Computed values

## LiMgPdSn (F-43m)
HSE06 results
enthalpy of formation: -0.68 eV per atom

## MgHg3SeTe3 (R3m), -1.6% biaxial strain in the (0001) plane
r²SCAN results
remark: without LO-TO splitting
highest optical phonon frequency at Γ: 262 cm⁻¹

## CsRbCa2Sb2 (P4mm)
WC results
me*: 0.22 mₑ

## Ag4I3Cl (Pm-3m)
HSEsol results
calculated electronic band gap: 1.03 eV

## Pb3Ge2SeTe4 (R3m)
r2SCAN0 results
calculated minimum direct energy gap: 1.486 eV

## Hf2ZrSSe5 (Cm)
BEEF-vdW results
V/N: 27.2 Å³/atom

## InGa2Al2P5 (Cm)
PBEsol results
directionally averaged hole effective mass (harmonic mean): 0.424 mₑ
G_Hill: 44.91 GPa
Hill Young's modulus EH: 113.8 GPa
ν_VRH: 0.267
calculated Vickers hardness (empirical relation): 6.781 GPa

## In3Ga3PAs5 (Pmm2)
r2SCAN+SOC results
enthalpy of formation: -0.40 eV per atom

## InAlP2 (I-42d), +1.5% biaxial strain in the (001) plane
PET-OMat-S (machine-learned potential) results
V/N: 23.7 Å³/atom

## HfPtSi (F-43m), at 10 GPa
SCAN+rVV10 results
calculated minimum direct energy gap: 2.472 eV

## NaLaAuSb (F-43m), on the lattice of NaLaAuBi
r²SCAN results
calculated minimum direct energy gap: 0.727 eV

## orthorhombic osmium diboride, +1% biaxial strain in the (001) plane
rev-vdW-DF2 results
calculated electronic band gap: 0.00 eV
lab value: unstrained OsB2 (Pmmn): band gap 0 eV (a metal, no gap)

## β-indium(II) selenide (P63/mmc), +1% uniaxial strain along [1-100]
rVV10 results
E(ε) − E(0): 0.461 meV per atom
uniaxial stress (tension positive): 0.492 GPa

## LaAlSn (P-6m2)
RPA@r2SCAN results
remark: doubtful: it includes the strain energy of another functional's geometry
enthalpy of formation: -0.68 eV per atom

## FrCs3CuBr3 (Amm2)
PBEsol results
directionally averaged hole effective mass (harmonic mean): 1.732 mₑ
G_Hill: 5.06 GPa
Hill Young's modulus EH: 13.11 GPa
highest zone-center phonon frequency of the computed cell: 79.86 cm⁻¹
ΔH_mix relative to Fr4CuBr3 (Cmmm) and Cs4CuBr3 (Cmmm): -0.558 meV per atom
ν_VRH: 0.297

## Al4Pb (I4/m)
PBEsol results
enthalpy of formation: 0.21 eV per atom

## Sr2TlInBr5Cl (P1)
r²SCAN results
static relative permittivity: 11.7

## ZrIn2Ga (I4/mmm)
HSE06 results
density of states within about 0.2 eV of the Fermi energy: 0.246 states/eV per atom
mean carrier speed at the Fermi energy: 8.618 10⁵ m/s
G_Hill: 65.36 GPa
Hill Young's modulus EH: 158.9 GPa
C11: 162.8 GPa
C12: 86.30 GPa

## gallium sesquitelluride (I41md), -0.75% biaxial strain in the (001) plane
rev-vdW-DF2 results
V/N: 35.4 Å³/atom

## Co4HfNbSi4 (Cmmm), on the lattice of Co4HfZrSi4
r²SCAN results
bulk resistivity at room temperature: 19.6 μΩ·cm

## SnGeS2Se2 (C2)
PBEsol results
calculated density: 4.676 g/cm3
mean NN distance: 2.363 Å
cell parameter a: 7.456 Å
cell length b: 8.895 Å
length of lattice vector c: 4.891 Å
β (conventional cell): 115.1 °

## La4P3Se (I4/mmm)
GAM results
enthalpy of formation: -1.25 eV per atom

## CdB2TiO6 (R-3)
SevenNet-0 (machine-learned potential) results
compression modulus: 128 GPa

## Na2Pb2S3 (C2/m), +0.75% uniaxial strain along [001]
PET-OMAD-S (machine-learned potential) results
E(ε) − E(0): 0.123 meV per atom
uniaxial stress (tension positive): 0.199 GPa